Simulation summary

- MgNScZr<sub>2</sub> (space group P4/mmm, no. 123): r2SCAN average volume per atom 18.3 Å^3/atom
- C49 zirconium disilicide: HSE06 average volume per atom 16.5 Å^3/atom [measured: volume 16.79 Å³/atom (diffraction)]
- Mg3Te2Cl2 (space group I213): PBE0-1/3+SOC average volume per atom 25.1 Å^3/atom
- SrMgZnIn2 (space group I-4m2): PBEsol average volume per atom 25.3 Å^3/atom
- AgHg<sub>2</sub>InTe<sub>4</sub> (space group I-42m, no. 121): PET-OMat-S+D3(BJ) (machine-learned potential) average volume per atom 34.3 Å^3/atom
- Al2SbAs (space group P4/mmm), +1.2% uniaxial strain along [110]: r2SCAN average volume per atom 21.1 Å^3/atom
- SiS<sub>2</sub> (silicon(IV) sulfide) (space group P3<sub>2</sub>21, no. 154), at 4.5 GPa: HSE06 average volume per atom 19.6 Å^3/atom [measured: SiS2 (I-42d) at ambient pressure: volume 21.34 Å³/atom (diffraction)]
- BNb<sub>2</sub>P (space group P6<sub>3</sub>/mmc, no. 194): HSE06 average volume per atom 13.9 Å^3/atom
- NiPt<sub>4</sub> (space group I4/m, no. 87): HSE06 average volume per atom 14.6 Å^3/atom
- Ta2RhCu (space group P4/mmm): PET-OMat-S (machine-learned potential) average volume per atom 15.5 Å^3/atom
- Bi<sub>2</sub>ScAlO<sub>6</sub> (space group R-3): PBEsol average volume per atom 12.1 Å^3/atom
- GaMn<sub>5</sub> (space group Cmmm, no. 65): PBEsol average volume per atom 11.1 Å^3/atom